Task: estimate the RPBE result for FeCu in P4/mmm, No. 123.
Answer: DOS within ~0.2 eV of EF 0.971 states/eV per atom, average Fermi velocity 3.521 10⁵ m/s, spin polarization ratio near the Fermi energy -57.95 % and highest spin moment of any atom 2.478 Bohr magnetons
Measurements on Fe0.5Cu0.5 (alloy, Fm-3m) find an ordered moment of 2.35 μB (for Fe, low-temperature saturation magnetization).

Task: estimate the PBE+D2 result for the (1 1 0) face of CoFe in Pm-3m, No. 221 (9.9 Å film).
Answer: DOS within ~0.2 eV of EF 0.610 states/eV per atom, spin polarization ratio near the Fermi energy -53.70 % and highest spin moment of any atom 2.853 Bohr magnetons

Q: What does DFT-PBEsol give for the (10-10) face of Cu₂Al₃ in P-3m1, No. 164 (10.8 Å film)?
A: The DOS within ~0.2 eV of EF is 0.396 states/eV per atom.

Q: What does DFT (LDA) give for an atomically thin sheet of niobium(IV) selenide (NbSe₂) in R-3m, No. 166 (4 layers)?
A: The DOS within ~0.2 eV of EF is 0.582 states/eV per atom.

Q: What does DFT-r2SCAN give for ordered W₀.₆Mo₀.₄ in Fmmm, No. 69?
A: The DOS within ~0.2 eV of EF is 0.471 states/eV per atom.

Q: What does vdW-DF-cx give for a thin (100)-oriented layer of VReSi₄ (about 8 Å thick ({001} on the underlying tetragonal axes), with Ga for the outermost Si)?
A: The DOS within ~0.2 eV of EF is 0.748 states/eV per atom.

Q: What does DFT-PBE give for a thin (10-10)-oriented layer of zinc metal (Zn) (about 12 Å thick, with Ga for the outermost Zn)?
A: The DOS within ~0.2 eV of EF is 0.357 states/eV per atom.

Q: What does DFT-PBE give for silver subfluoride (Ag2F) in P-3m1?
A: The DOS within ~0.2 eV of EF is 0.128 states/eV per atom.

Task: estimate the PBE+D3(BJ) result for an atomically thin sheet of VPtSe₂Te₂ in Cm, No. 8 (1 layer).
Answer: DOS within ~0.2 eV of EF 0.479 states/eV per atom, spin polarization ratio near the Fermi energy 54.08 % and highest spin moment of any atom 0.952 Bohr magnetons

Task: estimate the DFT-PBE result for the (1 1 0) face of ordered W₀.₅Mo₀.₅Si₂ in Cmme, No. 67 (5.9 Å film).
Answer: DOS within ~0.2 eV of EF 0.535 states/eV per atom

Task: estimate the DFT-PBE result for the (1 0 0) face of ScNbB₂ in Pmn2₁, No. 31 (4.7 Å film).
Answer: DOS within ~0.2 eV of EF 0.533 states/eV per atom

Q: What does DFT-PBE give for the (10-10) face of WTiN₂ in P-3m1, No. 164 (4.9 Å film)?
A: The DOS within ~0.2 eV of EF is 0.511 states/eV per atom.

Task: estimate the PW91 result for a thin (010)-oriented layer of ordered Ta₀.₅Nb₀.₅ (about 14 Å thick ({110} on the underlying cubic axes), with Hf for the outermost Nb).
Answer: DOS within ~0.2 eV of EF 1.421 states/eV per atom

Q: What does DFT-PBEsol give for the (1 0 0) face of CoNiCu₂ in I-4m2, No. 119 (5.3 Å film)?
A: The DOS within ~0.2 eV of EF is 1.286 states/eV per atom, the spin polarization ratio near the Fermi energy is -73.32 % and the highest spin moment of any atom is 1.828 Bohr magnetons.

Q: What does DFT (LDA) give for the (0 0 1) face of face-centered cubic copper (10.9 Å film)?
A: The DOS within ~0.2 eV of EF is 0.301 states/eV per atom.

Q: What does DFT (LDA) give for CrAu₃ in Pm-3m, No. 221?
A: The DOS within ~0.2 eV of EF is 0.549 states/eV per atom, the average Fermi velocity is 4.391 10⁵ m/s, the spin polarization ratio near the Fermi energy is 7.07 % and the highest spin moment of any atom is 3.651 Bohr magnetons.

Task: estimate the DFT-PBEsol result for a (11-20) film of ThCd2 (about 8 Å thick, with La for the outermost Th) (remark: doubtful).
Answer: DOS within ~0.2 eV of EF 0.949 states/eV per atom

Q: What does DFT-PBE give for a thin (110)-oriented layer of molybdenum (Mo) (about 9 Å thick, with W for the outermost Mo)?
A: The DOS within ~0.2 eV of EF is 0.778 states/eV per atom.

Q: What does DFT-PBEsol give for the (11-20) face of CuZnO₂ in P3m1, No. 156 (8.0 Å film)?
A: The DOS within ~0.2 eV of EF is 0.694 states/eV per atom.

Q: What does DFT-PBEsol give for the (0 0 1) face of delta-hafnium(III) nitride (4.5 Å film)?
A: The DOS within ~0.2 eV of EF is 0.469 states/eV per atom.

Task: estimate the DFT-PBE result for the (1 0 0) face of ordered Hf₀.₅Zr₀.₅Al₃ in I4mm, No. 107 (4.0 Å film).
Answer: DOS within ~0.2 eV of EF 0.638 states/eV per atom

Q: What does DFT-PBE give for the (1 1 0) face of Zr₂CN in P4/mmm, No. 123 (4.7 Å film)?
A: The DOS within ~0.2 eV of EF is 0.351 states/eV per atom.

Q: What does DFT-r2SCAN give for the (11-20) face of zirconium sulfocarbide MAX phase in P6₃/mmc, No. 194 (6.8 Å film)?
A: The DOS within ~0.2 eV of EF is 0.502 states/eV per atom.

Q: What does DFT-PBEsol give for a thin (110)-oriented layer of columbium carbide (NbC) (about 13 Å thick, with V for the outermost Nb)?
A: The DOS within ~0.2 eV of EF is 0.512 states/eV per atom.

Q: What does DFT-PBE give for a thin (110)-oriented layer of tantalum(IV) carbide (TaC) (about 8 Å thick, with Ti for the outermost Ta) (remark: doubtful)?
A: The DOS within ~0.2 eV of EF is 0.363 states/eV per atom.

Q: What does DFT-PBEsol give for FeSb in P63/mmc?
A: The DOS within ~0.2 eV of EF is 1.056 states/eV per atom, the average Fermi velocity is 2.703 10⁵ m/s, the spin polarization ratio near the Fermi energy is -50.04 % and the highest spin moment of any atom is 1.591 Bohr magnetons.

Q: What does DFT-PBE give for the (11-20) face of CoAgSi₄ in R-3m, No. 166 (7.6 Å film)?
A: The DOS within ~0.2 eV of EF is 0.298 states/eV per atom.

Q: What does DFT-PBEsol give for the (1 0 0) face of Ti₅MoN₆ in C2/m, No. 12 (13.4 Å film)?
A: The DOS within ~0.2 eV of EF is 0.448 states/eV per atom.

Task: estimate the DFT-PBEsol result for gamma-TiCu.
Answer: DOS within ~0.2 eV of EF 0.596 states/eV per atom and average Fermi velocity 3.992 10⁵ m/s

Task: estimate the DFT-PBE result for TiWCP in R3m, No. 160.
Answer: DOS within ~0.2 eV of EF 0.523 states/eV per atom and average Fermi velocity 3.918 10⁵ m/s

Task: estimate the DFT-r2SCAN result for the (11-20) face of θ-tantalum(III) nitride (5.9 Å film).
Answer: DOS within ~0.2 eV of EF 0.542 states/eV per atom

Q: What does DFT-PBE give for the (1 0 0) face of PtPdSi₂ in Pmn2₁, No. 31 (5.3 Å film)?
A: The DOS within ~0.2 eV of EF is 0.433 states/eV per atom.